Simulation summary

Task: estimate the r2SCAN result for La₁₀Co₂Si₅ in I422.
Answer: volume 27.4 Å³ per atom

Task: estimate the r2SCAN result for Zr₂Cu₃Zn₂ in R3̄m.
Answer: volume 15.6 Å³ per atom

Task: estimate the r2SCAN result for CsGaTe₂ in I4̄m2.
Answer: volume 36.9 Å³ per atom
Experimentally, CsGaTe2 (C2/c) has a volume of 38.40 Å³/atom (diffraction).

Q: What does PBEsol give for Ti₅AgSb₃ in P6₃/mcm?
A: The volume is 17.7 Å³ per atom.

Q: What does HSE06 give for ZrI2Br in Amm2?
A: The volume is 44.8 Å³ per atom.

Task: estimate the r2SCAN+U result for Na₂₃Tb₃Mn₁₀O₃₆ in P1.
Answer: volume 10.9 Å³ per atom

Q: What does r2SCAN+rVV10 give for PaNF₂ in Cmcm?
A: The volume is 15.7 Å³ per atom.

Task: estimate the r2SCAN result for Pr₃Ru₃I in P6̄2m.
Answer: volume 30.0 Å³ per atom